First-principles data

Pd2Si3 (P63/mmc, no. 194), uniaxial [0001] strain of -1.2%; HSE06; computed bandgap energy: 0.00 eV
NaFePb2O6 (R3, no. 146); PBEsol (remark: doubtful); frequency of the lowest Γ-point optical mode (negative values denote imaginary frequencies): 95.53 cm^-1
2H-silicon carbide (P63mc, no. 186), biaxial ε_∥ = +1.6%, (11-20) plane; LDA; mean electronic dielectric constant ε_∞: 7.146; long-wavelength index of refraction (isotropic average): 2.673 [observed: unstrained SiC (2H, P63mc): refractive index = 2.6686 (at 500 nm); unstrained SiC (P63mc): electronic permittivity = 6.51 (in the basal plane, long-wavelength limit of Cauchy fit to measured indices)]
VPd2Ni (P4/mmm, no. 123), at the lattice parameters of VPd2Au; PBEsol (remark: without LO-TO splitting); highest optical phonon frequency at Γ: 215 cm^-1
ZrGeC2 (P3m1, no. 156); SCAN+rVV10; computed bandgap energy: 1.50 eV
SrZnCdGeSi (C2, no. 5); HSE06; density of states N(E) averaged over approximately E_F ± 0.4 eV: 0.186 states/eV per atom; highest Γ-point phonon frequency of the simulation cell: 347.4 cm^-1
hafnium disilicide (HfSi2) (P6222, no. 180); HISS; volume per atom: 15.9 Å3/atom [observed: HfSi2 (Cmcm): volume = 16.23 Å³/atom (diffraction)]
Ti6O (P-31m, no. 162), uniaxial [11-20] strain of -1%; GFN1-xTB (tight binding) (remark: without LO-TO splitting); highest optical phonon frequency at Γ: 316 cm^-1
ZnGa2O4 (Imma); HSE06; computed bandgap energy: 3.37 eV
La6Cu2SiGeSe14 (P3, no. 143); PET-MAD-S 1.6 (machine-learned potential); G_Hill: 24.67 GPa; isotropic Young's modulus in the Voigt–Reuss–Hill (VRH) scheme: 63.80 GPa; highest Γ-point phonon frequency of the simulation cell: 433.3 cm^-1; ΔE_mix vs. P63 La3CuSiSe7 and P63 La3CuGeSe7: 0.108 meV/atom; Poisson's ratio (Voigt–Reuss–Hill average): 0.293; polycrystalline longitudinal elastic wave velocity v_l: 3.809 km/s
Ga4NP2Sb (Pmm2, no. 25); r2SCAN; a: 3.802 Å; unit-cell parameter b: 3.831 Å; c-axis length: 10.72 Å; density: 5.067 g cm⁻³; average nearest-neighbour interatomic distance: 2.284 Å
AlInGa2S4Se2 (P1); r2SCAN; volume per atom: 24.1 Å3/atom
Tl2HSBr (P21/m, no. 11), +2% [100] uniaxial strain, lateral dimensions fixed; PBEsol; strain energy: 0.802 meV/atom; uniaxial stress σ (positive in tension): 0.489 GPa
D022 TaPt3 (I4/mmm, no. 139); HSE06; density of states N(E) averaged over approximately E_F ± 0.2 eV: 0.268 states/eV per atom; mean carrier speed at the Fermi energy: 7.113 10⁵ m/s; G_Hill: 125.1 GPa; isotropic Young's modulus in the Voigt–Reuss–Hill (VRH) scheme: 328.7 GPa; elastic stiffness constant C11: 401.2 GPa; elastic stiffness constant C12: 245.2 GPa
RuCuAl4 (P4/mcc, no. 124); HSE06 (remark: doubtful; without LO-TO splitting); highest optical phonon frequency at Γ: 413 cm^-1
Zr2S (P63/mmc), -0.75% uniaxial strain along [0001]; OFR2; density of states N(E) averaged over approximately E_F ± 0.2 eV: 0.396 states/eV per atom; strain energy: 0.727 meV/atom; uniaxial stress σ (positive in tension): -1.632 GPa
ScTi2N2 (Immm, no. 71); MACE-MPA-0 (machine-learned potential); G_Hill: 104.8 GPa; isotropic Young's modulus in the Voigt–Reuss–Hill (VRH) scheme: 255.7 GPa; Poisson's ratio (Voigt–Reuss–Hill average): 0.221; polycrystalline longitudinal elastic wave velocity v_l: 8.053 km/s; polycrystalline transverse sound velocity: 4.821 km/s; Debye temperature from elastic constants: 685.6 K
Ag2CuAl (P4mm, no. 99); r2SCAN; density of states N(E) averaged over approximately E_F ± 0.2 eV: 0.240 states/eV per atom; mean carrier speed at the Fermi energy: 9.853 10⁵ m/s; intraband plasma frequency ω_p (isotropic average): 7.611 eV; in-plane Drude plasma frequency: 7.831 eV; unscreened plasma frequency along c: 7.149 eV; orientation-averaged ρλ product: 10.24 10⁻¹⁶ Ω m²
TaCoNi (Imma, no. 74); PBEsol; heat of formation: -0.27 eV per atom
Pb2Se3S (Fmm2, no. 42); HISS; volume per atom: 26.0 Å3/atom
MgZn2Be3As3H3 (R3, no. 146); SOGGA; density of states N(E) averaged over approximately E_F ± 0.4 eV: 0.144 states/eV per atom
LaTiPt2Zn (I-4m2, no. 119); SevenNet-l3i5 (machine-learned potential); frequency of the lowest Γ-point optical mode (negative values denote imaginary frequencies): 51.98 cm^-1
Mn3ZnS2Te2 (Pm), +3.6% shear strain between [001] and [010]; revPBE0; highest spin moment of any atom: 4.512 Bohr magnetons
BaSr3O4 (Pm-3m), +2% biaxial strain in the (001) plane; rigid-ion Morse (force field); volume per atom: 18.7 Å3/atom